Q: What does PBE give for MnFe2PdNi8 [P4mm] (+1.5% uniaxial strain along [001])?
A: The volume is 11.7 Å³ per atom.

Task: estimate the LAK result for AuAgSn2 [P3m1].
Answer: volume 25.4 Å³ per atom

Task: estimate the PET-MAD-S 1.6 (machine-learned potential) result for Cd3Zn2S3Se2 [Cm] (+2.25% uniaxial strain along [001]).
Answer: volume 24.3 Å³ per atom

Task: estimate the PBEsol result for CaMnO3 [Pnma] (spins ferromagnetic) (remark: doubtful: it includes the strain energy of another functional's geometry).
Answer: energy of formation -2.33 eV per atom
In experiments on CaMnO3 (Pnma), the formation enthalpy is -1238 kJ/mol (powder).

Task: estimate the r²SCAN result for Ti2IrCo2Al [Amm2] (+1.5% biaxial strain in the (100) plane).
Answer: computed band gap 0.00 eV

Task: estimate the PBEsol result for FePdNi [Imm2].
Answer: density of states within about 0.2 eV of the Fermi level 0.729 states/eV per atom, mean Fermi velocity 3.721 10⁵ m/s, spin polarisation near the Fermi level -57.06 % and largest spin moment on one atom 2.854 μB

Q: What does PBEsol give for δ2-MoN (+1.5% uniaxial strain along [0001]) (remark: doubtful)?
A: The energy relative to the unstrained cell is 4.330 meV/atom.

Task: estimate the LDA result for an ultrathin sheet of TaS2.
Answer: density of states within about 0.2 eV of the Fermi level 0.766 states/eV per atom

Q: What does PET-OMAD-S (machine-learned potential) give for ordered Sc0.5Ga0.5N [Fd-3m]?
A: The volume is 10.3 Å³ per atom.

Task: estimate the PBE+D3(BJ) result for α-MgCl2 (-1.2% biaxial strain in the (0001) plane) (remark: without LO-TO splitting).
Answer: top optical phonon 359 cm⁻¹

Q: What does PBE give for orthorhombic La2Ti2O7 [Cmc21] (-0.75% biaxial strain in the (001) plane)?
A: The volume is 12.9 Å³ per atom.
When unstrained La2Ti2O7 (P21) is measured, the volume is 12.65 Å³/atom (diffraction).

Task: estimate the PET-OMAD-S (machine-learned potential) result for W5Mo2C7 [Cm].
Answer: volume 10.3 Å³ per atom

Q: What does PET-OMat-S (machine-learned potential) give for ordered Cd0.5Hg0.5Te [P3m1]?
A: The lowest optical phonon at the zone centre (negative if imaginary) is 24.49 cm⁻¹.

Q: What does LDA give for CuInO2 [P4mm] (remark: doubtful: it includes the strain energy of another functional's geometry)?
A: The energy of formation is -0.95 eV per atom.

Q: What does WC give for MgSn5O6 [Cm]?
A: The computed band gap is 0.69 eV.

Task: estimate the Tersoff (force field) result for wurtzite ZnO [P63mc] (-1% uniaxial strain along [11-20]).
Answer: volume 11.7 Å³ per atom
Measurements on unstrained ZnO (P63mc) find a volume of 11.80 Å³/atom (diffraction).